First-principles data

formula	symmetry	case	theory	remark	result	expt.
Al<sub>2</sub>CuNi<sub>2</sub>	R3m	(11-20)-oriented surface, 9.3 Å film	r2SCAN	-	calculated band gap 0.00 eV	-
CN<sub>4</sub>Sc<sub>5</sub>	I4/m	(110)-oriented surface, 10.1 Å film	rVV10	doubtful: it includes the strain energy of another functional's geometry	surface energy 2.10 J/m2	-
Ag12In6Sn	R-3	-	r2SCAN+D3(BJ)	-	density of states within about 0.4 eV of the Fermi level 0.310 states/eV per atom	-
hcp Co	P63/mmc	Ge substituting for Co, 2.78% Ge	PBEsol	-	lattice constant a 2.461 Å; lattice constant c 3.979 Å; mean distance from the doped site to its 12 nearest neighbours 2.486 Å; change in volume per atom 0.644 %	-
AsClSe	C2/m	Cl<sub>Se</sub><sup>0</sup> defect, 36-atom cell	HSE06+D3(BJ)	doubtful: a missing or small moment may come from starting with too little spin, or none	calculated widest gap near the Fermi level 1.596 eV; calculated gap between filled and empty levels 0.000 eV	-
Pt<sub>4</sub>SSe<sub>3</sub>	P-1	-	WC	doubtful: it includes the strain energy of another functional's geometry	energy of mixing from PtS and PtSe in the P42/m structure 2.368 meV/atom	-
Al<sub>2</sub>Ge<sub>2</sub>O<sub>7</sub>	P2<sub>1</sub>/c	-	PBEsol	-	calculated band gap 3.41 eV	-
Co<sub>2</sub>Fe<sub>2</sub>Ge	R-3m	(0001)-oriented surface, 4.1 Å film	HSE06	-	density of states within about 0.2 eV of the Fermi level 0.439 states/eV per atom; spin polarisation near the Fermi level -52.71 %; largest spin moment on one atom 3.371 μB	-
Ag<sub>2</sub>Al<sub>6</sub>As<sub>3</sub>PTe<sub>4</sub>	Fmm2	-	LDA	doubtful: it includes the strain energy of another functional's geometry	formation energy -0.38 eV/atom	-
Co3Ni3In2	Fmmm	-	SevenNet-0 (machine-learned potential)	-	elastic Debye temperature 324.9 K	-
Al<sub>4</sub>IrPt<sub>3</sub>Y<sub>2</sub>	P-4m2	V<sub>Al</sub><sup>0</sup> defect (site 2 of 3), 40-atom cell, from the pure elements	r2SCAN	-	formation energy 2.41 eV	-
BaPbF6	R-3m	-	LDA	doubtful	calculated widest gap near the Fermi level 3.744 eV	-
FeIr<sub>4</sub>Rh<sub>3</sub>	C2/m	(010)-oriented surface, 4.0 Å film	PET-OMat-S (machine-learned potential)	-	surface energy 2.59 J/m2	-
AlN<sub>2</sub>Sc	P4mm	V<sub>Al</sub><sup>0</sup> defect (site 2 of 3), 48-atom cell	PBEsol	-	largest spin moment on one atom 0.217 μB	-
NbAs2	C2/m	-	r2SCAN	-	lattice constant a 9.372 Å; lattice constant b 3.419 Å; lattice constant c 7.846 Å	a = 9.356, b = 3.383, c = 7.797 Å (powder X-ray diffraction, on the paper's own axes)
B<sub>2</sub>NiO<sub>6</sub>V	R-3	Cr<sub>Ni</sub> defect, 1 in 4	PBEsol	not the ground state	lattice constant a 4.574 Å; lattice constant c 14.18 Å; mean distance from the doped site to its 6 nearest neighbours 1.994 Å; change in volume per atom 0.348 %	-
BiCs<sub>3</sub>CuRb<sub>2</sub>Sb	R3m	-	r2SCAN+D3(BJ)	doubtful: it includes the strain energy of another functional's geometry	formation energy -0.47 eV/atom	-
Ge	R-3m	-	r2SCAN	-	lattice constant a 3.734 Å; lattice constant c 9.567 Å; density 6.265 g/cm³; mean distance to the nearest neighbour 2.681 Å; mean distance from Ge to its 3 nearest neighbours 2.681 Å	Ge (diamond cubic, Fd-3m): density = 5.36 g/cm³
SnSi4C5	P3m1	-	r2SCAN	-	lattice constant a 3.176 Å; lattice constant c 13.07 Å	-
double perovskite AlNbO<sub>6</sub>Sr<sub>2</sub>	-	Ca<sub>Nb</sub> defect, 1 in 4	PBEsol	-	substitution energy 8.31 eV	-
TbB2	P6/mmm	(10-11) surface, 9.0 Å film	MACE-MPA-0 (machine-learned potential)	-	surface energy 1.57 J/m2	-
B<sub>2</sub>MnO<sub>6</sub>Ti	R-3	-	PBEsol	-	largest spin moment on one atom 4.224 μB	-
NNi<sub>6</sub>Zn<sub>2</sub>	Fm-3m	(111)-oriented surface, 8.3 Å film	PBEsol	-	density of states within about 0.2 eV of the Fermi level 0.569 states/eV per atom	-
PtTe	P42/mmc	(101) surface, 6.8 Å film	optB88-vdW	-	density of states within about 0.2 eV of the Fermi level 0.603 states/eV per atom	-
AuSn4	-	(010) film, about 12 Å thick, with Sb for the outermost Sn	HSE06	doubtful	density of states within about 0.2 eV of the Fermi level 0.559 states/eV per atom	-
Co<sub>3</sub>Fe<sub>2</sub>Ni<sub>3</sub>	P-1	-	PBEsol	-	lattice constant a 2.451 Å; lattice constant b 4.283 Å; lattice constant c 8.179 Å	-
Ti3N	R-3c	(10-10) surface, 7.3 Å film	r2SCAN	-	mean distance to the nearest neighbour 1.992 Å; distance between the film's outermost nuclei 5.933 Å; shortest distance between two atoms 1.878 Å	-
NiAs-type MgTe	-	(11-20)-oriented surface, 10.5 Å film	HSE12s	-	ionization potential 5.84 eV	-
CrPO5	Cc	neutral P-on-Cr antisite, 28-atom cell	PBEsol+U	-	net spin moment of the cell 3 μB; largest spin moment on one atom 1.270 μB	-
Cu<sub>3</sub>Nb<sub>2</sub>O<sub>8</sub>	P-1	vanadium at the niobium position, 1 in 4	HSE06	not the ground state; doubtful: it includes the strain energy of another functional's geometry	substitution energy 1.72 eV	-
O<sub>6</sub>SnV<sub>2</sub>	P-31m	(11-20)-oriented surface, 7.3 Å film	HSE06	doubtful: a missing or small moment may come from starting with too little spin, or none	largest spin moment on one atom 0.000 μB	-
AlFe<sub>2</sub>Ga	Fm-3m	V<sub>Fe</sub><sup>0</sup> defect, 32-atom cell	PBEsol	-	density of states within about 0.4 eV of the Fermi level 1.069 states/eV per atom; spin polarisation near the Fermi level -55.41 %; net spin moment of the cell 10.49 μB	-